First-principles data

| Formula | Symmetry | Case | Method | Result | observed |
|---|---|---|---|---|---|
| Ca2Pd2Al | C2/c | - | DFT-r2SCAN | shear modulus 30 GPa; E 79 GPa | - |
| La15BiGa16O48 | R32 | - | DFT-HSE06 | bandgap calculated with spin–orbit coupling (SOC) 4.25 eV; crystallographic density D_x 7.39 g/cm^3; energy relative to competing phases 27 meV atom⁻¹ | - |
| YB2C2 | P4/mbm | - | DFT-r2SCAN | magnetic moment 0.0 μB per atom | - |
| (001) MgAg2Cd2 surface | C2/m | - | DFT-r2SCAN | electron work function 4.1 eV | - |
| LiCu7Ga8O16 | C2/m | - | r²SCANh | magnetic moment 0.0 μB per atom | - |
| HfTaN | P4/nmm | O interstitial | DFT-r2SCAN | binding energy E_b of one inserted O atom 3.14 eV; volume change on inserting one O atom 3.6 Å^3; net spin moment change of the simulation cell after inserting one oxygen atom 0.00 μ_B | - |
| zinc blende beryllium polonide | - | - | DFT-r2SCAN | crystallographic density D_x 7.16 g/cm^3; energy relative to competing phases -115 meV atom⁻¹; cohesive energy (E_coh) 3.11 eV atom⁻¹ | density 7.3 g/cm³ (sphalerite) |
| sodium magnesium trifluoride | Cmcm | - | r²SCAN+rVV10 | E_f -3.5 eV atom⁻¹ | NaMgF3 (Pnma): formation enthalpy -1702 kJ/mol (powder, 298 K, precipitation calorimetry) |